| formula | symmetry | case | experiment | method | remark | result |
|---|---|---|---|---|---|---|
| LiPb | Fd-3m, no. 227 | - | - | MACE-MPA-0 (machine-learned potential) | without LO-TO splitting | top zone-centre optical mode 203 1/cm |
| LaFeSc2O6 | I-42m | - | - | PBE | not the ground state | largest on-site spin moment 4.110 Bohr magnetons |
| ordered TaS1.5Se0.5 | P3m1, no. 156 | - | - | optB88-vdW | - | N(E_F) 0.883 states/eV per atom |
| BaSb2Te4 | - | sheet | - | PBE0@PBE | - | calculated E_gap 1.9 eV |
| hexagonal zinc sulphide | - | wurtzite-type initial configuration | - | TPSS | doubtful: it includes the strain energy of another functional's geometry | relative energy E_rel vs. the R3m (form 1) polymorph 0.45 meV per atom |
| cubic Laves phase SrPd2 | Fd-3m, no. 227 | - | - | r²SCAN | - | formation energy per atom -0.7 eV/atom |
| FePt2Mn | Pmmm | - | - | PBEsol | - | unit-cell parameter a 2.725 Å; b-axis lattice constant 3.664 Å; lattice constant c 5.445 Å; mass per unit volume 15.30 g/cm3; mean distance to the closest neighbouring atom 2.655 Å; shortest center-to-vertex distance in the Pt coordination polyhedron 2.651 Å |
| ordered Zr0.5Ti0.5O2 | P-4m2, no. 115 | at 6 GPa | - | PBEsol | doubtful | hole conductivity effective mass (directional harmonic mean) 1.512 m_e |
| In2GaSb3 | P3m1, no. 156 | - | - | SevenNet-l3i5 (machine-learned potential) | - | C44 12.11 GPa; Poisson's ratio ν_H in the Hill approximation 0.325; H_V (empirical estimate) 2.074 GPa; speed of sound (longitudinal, polycrystalline) 3.152 km/s; transverse sound velocity v_t of the polycrystalline aggregate 1.604 km/s; Debye temperature from elastic wave velocities 164.5 K |
| GaAlO3 | Cm, no. 8 | -0.8% [001] uniaxial strain | - | PET-OMat-S+D3(BJ) (machine-learned potential) | - | V/N 10 Å3/atom |
| Ga2AlN3 | P3m1 | - | Ga2AlN3 (alloy, P63mc): band gap = 4.09 eV (film, photoluminescence peak) | GW (G0W0@PBEsol) | - | calculated E_gap 3.7 eV |
| SrFePt | Imma | - | - | PBEsol | - | near-Fermi-level density of states (DOS, window half-width ≈ 0.2 eV) 0.784 states/eV per atom; spin polarisation in the vicinity of the Fermi level -50.98 %; largest on-site spin moment 2.627 Bohr magnetons |
| Sn2SbTaO6 | P4/mmm, no. 123 | at 8 GPa | - | r²SCAN | - | near-Fermi-level density of states (DOS, window half-width ≈ 0.2 eV) 0.243 states/eV per atom |
| BaSr2Zn3O6 | C2, no. 5 | - | - | rigid-ion Morse (force field) | - | G_VRH 27.32 GPa; E_VRH 73.52 GPa; Poisson's ratio ν_H in the Hill approximation 0.345; speed of sound (longitudinal, polycrystalline) 4.685 km/s; transverse sound velocity v_t of the polycrystalline aggregate 2.277 km/s; Debye temperature from elastic wave velocities 303.1 K |
| ZrHfO4 | R-3m | - | - | r²SCAN | doubtful: it includes the strain energy of another functional's geometry | formation energy per atom -3.8 eV/atom |
| Hf2VN3 | P-3m1, no. 164 | - | - | PBE | doubtful | V/N 11 Å3/atom |